When PdAu₂ (space group Fmmm) is calculated with PBEsol, the volume is 16 Å³ per atom.
When Fe₂Co₃PdNi₂ (space group Cmmm) is calculated with PBEsol, the volume is 11 Å³ per atom.
We ran PBEsol on V6MnCo (space group Amm2) and found that its volume is 12 Å³ per atom.
We ran r²SCAN on TaCo₄Au (space group F4̄3m) (magnetic ordering: ferromagnetic) (remark: doubtful) and found that its volume is 13 Å³ per atom.
We ran r²SCAN on rock-salt calcium oxide (space group Fm3̄m) (+2.4% uniaxial deformation along [110]) and found that its volume is 14 Å³ per atom. Measurements on unstrained CaO (Fm-3m) find a volume of 13.92 Å³/atom (300 K, diffraction).
When kesterite-type CZTS (16 GPa) is calculated with MACE-MPA-0 (machine-learned potential), the volume is 17 Å³ per atom. Experiment gives Cu2ZnSnS4 (I-4) at ambient pressure a volume of 20.02 Å³/atom (293 K, diffraction).
When MnAl6Ge2 (space group P-62m) is calculated with HSE06, the volume is 16 Å³ per atom.
We ran r²SCAN on CuAl₈ (space group I4/mmm) and found that its volume is 15 Å³ per atom.